DFT results

With HSE06, we obtain for potassium tetratitanate (space group C2/m, monoclinic) (under 4 GPa) a calculated smallest direct gap of 5.023 eV and a hole conductivity effective mass (directional harmonic mean) of 4.742 mₑ. In experiments on K2Ti4O9 (C2/m) at ambient pressure, the band gap is 3.54 eV (optical absorption edge).

With PBEsol+D3, we obtain for magnesium tetraboride (space group Pnma, orthorhombic) (biaxially strained by +2.4% in the (100) plane) a calculated smallest direct gap of 0.825 eV.

Calculations on Ag2PdO2 (space group Immm, orthorhombic) (biaxially strained by +1% in the (010) plane) with HSE06 yield a calculated smallest direct gap of 2.310 eV.

Calculations on MgLaYO4 (space group Aem2) (on the lattice of MgLaScO4) with HSE06 yield a calculated smallest direct gap of 5.564 eV.

With PBEsol, we obtain for CaSnSb2O8 (space group C2/m, monoclinic) (lattice parameters set to SrSnSb2O8 values) a calculated smallest direct gap of 1.360 eV.

Calculations on Zn3Hg3S5Se (space group P1, triclinic) with HSEsol yield a calculated smallest direct gap of 1.426 eV.

With r2SCAN, we obtain for a two-dimensional crystal of SnMoS4 (+1.6% in-plane biaxial strain) a calculated smallest direct gap of 0.345 eV.

Calculations on ordered Zn2.5Cd0.5BPO7 (space group P1, triclinic) with HSEsol yield a calculated smallest direct gap of 4.929 eV.

Calculations on Cu4Sb4Se3STe4 (space group Pm) with HSE06+D3(BJ) yield a calculated smallest direct gap of 0.885 eV.

Calculations on barium platinate (space group Cmcm, orthorhombic) with LMBJ yield a calculated smallest direct gap of 1.590 eV.

With HSE06, we obtain for CsTlAu2I4 (space group I222, orthorhombic) (lattice parameters set to RbTlAu2I4 values) a calculated smallest direct gap of 3.918 eV.

With LDA (VWN), we obtain for Hf3Br2Cl4 (space group P3m1, trigonal) (biaxially strained by -2.25% in the (0001) plane) a calculated smallest direct gap of 1.335 eV.